Simulation summary

| Crystal | Space group | System | Method | Remark | Result | lab value |
|---|---|---|---|---|---|---|
| alpha-magnesium | - | - | revPBE | - | elastic constant C13 21.89 GPa; elastic constant C33 69.54 GPa; elastic constant C44 21.22 GPa; Poisson's ratio (Hill average) 0.265; longitudinal speed of sound in a polycrystal 6.039 km/s; transverse speed of sound in a polycrystal 3.413 km/s | C13 = 21.7 GPa (single crystal, 298 K, adiabatic, ultrasonic pulse), C33 = 61.7 GPa (hexagonal, single crystal, 293 K, ultrasonic), C44 = 16.3 GPa (at room temperature, on a single crystal), Poisson's ratio = 0.291 (293 K, isotropic aggregate), longitudinal speed of sound = 5.74 km/s (ultrasonic), transverse speed of sound = 3.05 km/s (drawn, annealed) |
| Na2KAsO4 | I-42m, tetragonal | using the KAg2AsO4 cell parameters | PBEsol | - | elastic constant C13 26.33 GPa; elastic constant C33 58.09 GPa; elastic constant C44 22.01 GPa; Poisson's ratio (Hill average) 0.274; longitudinal speed of sound in a polycrystal 4.777 km/s; transverse speed of sound in a polycrystal 2.664 km/s | - |
| Ge7Si3 | R3m, rhombohedral | - | PBE | - | elastic constant C13 27.22 GPa; elastic constant C33 151.5 GPa; elastic constant C44 46.26 GPa | - |
| TiAsCl | P3m1, trigonal | - | PBE+D3(BJ) | - | elastic constant C13 10.30 GPa; elastic constant C33 46.72 GPa; elastic constant C44 13.41 GPa | - |
| Rb3CsH2Br2 | I4/mmm, tetragonal | - | PBE | - | elastic constant C13 4.13 GPa; elastic constant C33 24.95 GPa; elastic constant C44 4.49 GPa; Poisson's ratio (Hill average) 0.259; longitudinal speed of sound in a polycrystal 2.626 km/s; transverse speed of sound in a polycrystal 1.498 km/s | - |
| Ti3Si3N8 | P-6, hexagonal | - | PBE | - | elastic constant C13 109.7 GPa; elastic constant C33 358.6 GPa; elastic constant C44 51.25 GPa; Poisson's ratio (Hill average) 0.354; longitudinal speed of sound in a polycrystal 8.862 km/s; transverse speed of sound in a polycrystal 4.213 km/s | - |
| zinc silicon nitride (ZnSiN2) | P3m1, trigonal | - | PBE | - | elastic constant C13 76.54 GPa; elastic constant C33 366.4 GPa; elastic constant C44 71.73 GPa; Poisson's ratio (Hill average) 0.268; longitudinal speed of sound in a polycrystal 7.838 km/s; transverse speed of sound in a polycrystal 4.412 km/s | - |
| hcp aluminum | P6_3/mmc, hexagonal | - | PBEsol | - | elastic constant C13 55.99 GPa; elastic constant C33 118.5 GPa; elastic constant C44 13.39 GPa; Poisson's ratio (Hill average) 0.371; longitudinal speed of sound in a polycrystal 6.301 km/s; transverse speed of sound in a polycrystal 2.849 km/s | Al (Fm-3m): Poisson's ratio = 0.33 (>99.5% pure), longitudinal speed of sound = 6420 m/s, or 6.42 km/s (298 K, rolled), transverse speed of sound = 3.04 km/s (approximate) |
| HgTe | P3221 | - | LDA | - | elastic constant C13 28.53 GPa; elastic constant C33 64.45 GPa; elastic constant C44 22.37 GPa; Poisson's ratio (Hill average) 0.282; longitudinal speed of sound in a polycrystal 2.520 km/s; transverse speed of sound in a polycrystal 1.389 km/s | HgTe (F-43m): Poisson's ratio = 0.344 (isotropic average of measured elastic constants), longitudinal speed of sound = 2.76 km/s (298 K) |
| Be3ZnS3Se | R3m | - | PBEsol | - | elastic constant C13 43.40 GPa; elastic constant C33 188.4 GPa; elastic constant C44 44.15 GPa; Poisson's ratio (Hill average) 0.254; longitudinal speed of sound in a polycrystal 6.647 km/s; transverse speed of sound in a polycrystal 3.819 km/s | - |
| Sc2LaS4Cl | P4/mmm, tetragonal | - | r2SCAN | - | elastic constant C13 36.11 GPa; elastic constant C33 80.06 GPa; elastic constant C44 8.29 GPa; Poisson's ratio (Hill average) 0.365; longitudinal speed of sound in a polycrystal 5.390 km/s; transverse speed of sound in a polycrystal 2.485 km/s | - |
| B6N5P | R32, rhombohedral | - | GFN1-xTB (tight binding) | - | elastic constant C13 6.24 GPa; elastic constant C33 19.56 GPa; elastic constant C44 3.88 GPa | - |
| ScBN2 | P4/mmm | - | LDA | - | elastic constant C13 145.3 GPa; elastic constant C33 387.9 GPa; elastic constant C44 118.8 GPa | - |
| CdCs4AsP | R3m, rhombohedral | - | PBEsol | - | elastic constant C13 6.41 GPa; elastic constant C33 30.42 GPa; elastic constant C44 4.01 GPa; Poisson's ratio (Hill average) 0.308; longitudinal speed of sound in a polycrystal 2.299 km/s; transverse speed of sound in a polycrystal 1.212 km/s | - |
| epsilon-iron | - | - | PBE | doubtful | elastic constant C13 148.5 GPa; elastic constant C33 599.2 GPa; elastic constant C44 167.3 GPa; Poisson's ratio (Hill average) 0.241; longitudinal speed of sound in a polycrystal 7.647 km/s; transverse speed of sound in a polycrystal 4.468 km/s | Fe (Im-3m): Poisson's ratio = 0.3 (298 K), longitudinal speed of sound = 5920 m/s (acoustic wave velocities), transverse speed of sound = 3.25 km/s |
| Ge3Sn3N8 | R-3m, rhombohedral | - | PBEsol | - | elastic constant C13 91.16 GPa; elastic constant C33 428.6 GPa; elastic constant C44 115.5 GPa; Poisson's ratio (Hill average) 0.230; Vickers hardness (empirical estimate) 19.62 GPa; longitudinal speed of sound in a polycrystal 7.261 km/s | - |